PBEsol, harmonic, on the crystal relaxed again in that gives magnetoplumbite-type Fe12O19Sr (remark: relaxed again to a volume 10% smaller than its ground state's; without LO-TO splitting) a highest phonon wavenumber at q = 0 (without LO–TO splitting) of 634 cm-1. When Fe12O19Sr (hexagonal M-type hexaferrite, P63/mmc) is measured, the highest zone-centre phonon is 734 cm⁻¹ (film, 300 K, Raman).
HSE06+D3 predicts that RbSb (space group P212121) has a calculated minimum direct band gap of 1.22 eV. Experiment gives RbSb (P212121) a band gap of 0.88 eV.
B3LYP predicts that Cs2ZnSn3Se8 (space group P212121) (remark: it relaxed far from the starting structure) has a calculated minimum direct band gap of 2.58 eV. In the lab, it shows a band gap of 2.12 eV (orthorhombic).
r2SCAN predicts that AuI3Rb (space group C2/m) has a lattice parameter a of 13.585 Å, a cell parameter along the b axis of 8.033 Å, a cell length c of 8.757 Å and a β of 118.23 degrees. In the lab, it shows a = 13.447, b = 7.873, c = 8.767 Å (single crystal, 200 K, single-crystal X-ray diffraction, on the paper's own axes).
PBEsol predicts that Be (space group P63/mmc) has a bulk modulus B0 of 125 GPa. As measured, it has a bulk modulus of 120.4 GPa (300 K).
r2SCAN+rVV10 predicts that MnPd (space group Pm-3m) has a spin contribution to the Mn magnetic moment of 4.09 μ_B. As measured, MnPd (P4/mmm) has an ordered moment of 4.4 μB (for Mn, neutron diffraction).
revTPSS gives rock-salt SYb (space group Fm-3m) a modulus of elasticity in shear (isotropic) of 56.3 GPa, an isotropic modulus of elasticity E of 134 GPa, an isotropic Poisson's ratio of 0.193, a C11 of 198 GPa, a C12 of 10.6 GPa and a C13 of 10.6 GPa.
revPBE predicts that CsCl-type CoTi has a V/N of 13.6 Å3/atom.
optB88-vdW predicts that chalcopyrite GaLiTe2 (space group I-42d) has a lattice parameter a of 6.368 Å and a cell length c of 11.967 Å. Measurements on GaLiTe2 (I-42d) find a = 6.338, c = 11.701 Å (chalcopyrite, 300 K, powder XRD).
RPBE gives BiSbSe2Te (space group R3m) (remark: it relaxed far from the starting structure) a lattice parameter a of 4.257 Å and a cell length c of 36.793 Å. As measured, BiSbSe2Te (R3m) has a = 4.16, c = 29.41 Å (powder XRD of crushed crystals).
revPBE+D3 gives Ca(OH)2 (space group P-3m1) a lattice parameter a of 3.602 Å and a cell length c of 4.726 Å. In the lab, it shows a = 3.593, c = 4.909 Å (portlandite (CdI2 type), 299 K, X-ray diffraction).
SCAN predicts that cryolite (AlF6Na3) has a lattice parameter a of 5.321 Å, a cell parameter along the b axis of 5.549 Å, a cell length c of 9.281 Å and a β of 124.51 degrees. In experiments on it, a = 5.414 Å (monoclinic alpha phase, 295 K, P21/n setting, diffraction, on the paper's own axes).
r2SCAN-L predicts that marcasite-type As2Ru has a formation enthalpy of -0.39 eV per atom.
r2SCAN0 gives rock-salt CaSe (space group Fm-3m) a lattice parameter a of 5.935 Å. Experimentally, it has a = 5.91 Å (rocksalt).
rVV10 predicts that Al2BeO4 (space group Pnma) has a lattice parameter a of 9.528 Å, a cell parameter along the b axis of 5.547 Å and a cell length c of 4.476 Å. As measured, it has a = 9.402, b = 5.475, c = 4.426 Å (diffraction, on the paper's own axes).
PBEsol, Reuss's bound, as under hydrostatic pressure predicts that C2K2MgO6 (space group R-3m) has a bulk modulus B0 of 49 GPa. In experiments on it, the bulk modulus is 57 GPa (single crystal, synchrotron single-crystal XRD in a diamond-anvil cell).